DFT results

formula; space group; case; lab value; functional; remark; electron work function [eV]
InLiO; -; (110) slab, thickness: approx. 9 Å, indexing: ordered cell; -; DFT (PBE); -; 4.1
TiPtSi2; Pmn21; (100) surface, 6.1 Å film; -; DFT (PBE); -; 4.6
WMoN2; P3m1, No. 156; (11-20) facet, film 7.3 angstroms in thickness; -; DFT (PBE); -; 4.1
AgCu2; P-3m1; (10-10) surface, 11.7 Å film; -; DFT (PBEsol); -; 4.6
L10 NiFe; P4/mmm, No. 123; (110) facet, film 10.7 angstroms in thickness; -; DFT (PBEsol); -; 4.4
Ti3CoPd2Ge3; Amm2; (010) surface, 22.9 Å film; -; WC; -; 3.7
HfMoAs4; Cm; (010) surface, 5.0 Å film; -; optB88-vdW; -; 4.4
rutile-type rhodium(IV) oxide; -; (100) facet, film 8.9 angstroms in thickness; -; DFT-LDA; -; 6.7
Co2GeSi; P2_1, No. 4; (001) facet, film 13.5 angstroms in thickness; -; DFT (PBEsol); -; 4.6
Ni2AsI; P-6m2; (11-20) surface, 3.7 Å film; -; DFT (PBE); -; 4.6
Rh; Fm-3m; (111) surface, 10.9 Å film; work function 5.46 eV (single crystal, (111) face, recommended value from a review of measurements); DFT (PBE); -; 5.1
TaNbS2Se2; -; neutral Se-on-S antisite in a sheet, 36-atom cell; -; DFT (PBE); -; 4.9
rocksalt zirconium monocarbide; -; (001) facet, film 4.7 angstroms in thickness; ZrC (Fm-3m): work function 3.8 eV; DFT (PBE); doubtful; 3.0
TaNb2Al9; Immm, No. 71; (001) facet, film 11.5 angstroms in thickness; -; WC; -; 4.1
NiZnAl4; I422; (100) surface, 6.0 Å film; -; DFT-LDA; -; 4.5
titanium(II) oxide (TiO); P-6m2, No. 187; (11-20) facet, film 4.2 angstroms in thickness; TiO (phase not stated): work function 4.7 eV (photoemission spectroscopy); DFT (PBEsol); -; 3.4